Calculations on ScGaN2 (C2/m, No. 12) with PBE yield a calculated smallest valence-to-conduction band gap at the same k-point of 1.417 eV.
With SCAN, we obtain for Ta4Nb2N3 (C2/m, No. 12) an electronic density of states near the Fermi level (within about 0.2 eV) of 0.359 states/eV per atom.
With revPBE, we obtain for rock-salt PbTe (Fm-3m) a V/N of 36.2 Å3/atom. Measurements on it find a volume of 33.60 Å³/atom (diffraction).
Calculations on MoCoNiSi6 (I4mm) with PBEsol yield a calculated energy band gap of 0.00 eV.
Calculations on Mo2Se3Te (P3m1) (+1% uniaxial strain along [11-20], other dimensions held) with HSE06@PBE yield a calculated smallest valence-to-conduction band gap at the same k-point of 1.630 eV. In experiments on Mo2Se3Te (alloy, P63/mmc), the optical gap is 1.42 eV (1 layer, photoluminescence peak).
Calculations on Zr3Nb3C2N4 (P4mm, No. 99) with PBE yield an electronic density of states near the Fermi level (within about 0.4 eV) of 0.363 states/eV per atom.
With PBE, we obtain for AlAsO4 (I-4, No. 82) (+1.6% (001) biaxial strain, out-of-plane dimension fixed) a total energy per atom referenced to zero strain of 1.258 meV per atom and a mean biaxial stress (tension positive) of 0.745 GPa.
Calculations on V2S5 (Cmmm, No. 65) with PBE yield a ΔE_f of -0.40 eV atom⁻¹.
With MS2, we obtain for Sc2In2AlN5 (Cm, No. 8) a hole conductivity effective mass (directional harmonic mean) of 0.704 m_e.
With PET-MAD-S 1.6 (machine-learned potential), we obtain for AgInTe2 (R-3m, No. 166) a polycrystalline shear modulus in the Voigt-Reuss-Hill approximation of 22.27 GPa, a Young's modulus E in the Hill approximation of 57.94 GPa, a structural energy difference relative to the I-42d form of 102.5 meV per atom, a Poisson's ratio (Hill) of 0.301, a longitudinal sound speed in the polycrystalline material of 3.281 km/s and a v_t (polycrystal) of 1.751 km/s. In the lab, AgInTe2 (I-42d) shows a longitudinal speed of sound of 3.125 km/s (polycrystal, 295 K, ultrasonic pulse-echo). In the lab, AgInTe2 (diamond-like, I-42d) shows a transverse speed of sound of 1.516 km/s (ceramic, ultrasonic resonance interference).
Calculations on WTa3N4 (P2/m, No. 10) with PET-OMat-S (machine-learned potential) yield a ΔE_f of -0.81 eV atom⁻¹.
Calculations on TiCuAl2 (P4/mmm, No. 123) (at the lattice parameters of CoCuAl2) with PBEsol yield a Debye temperature Θ_D from the average sound velocity of 581.2 K.